First-principles data

SnP$_{2}$S$_{6}$ (R3) by r²SCAN => lattice constant a 6.074 Å, unit cell dimension c 20.298 Å [expt.: a = 5.999, c = 19.424 Å (layered rhombohedral R3, hexagonal setting)]
alpha-Gd by AM05 => lattice constant a 3.562 Å, unit cell dimension c 5.677 Å [expt.: a = 3.629, c = 5.76 Å (hcp, 293 K)]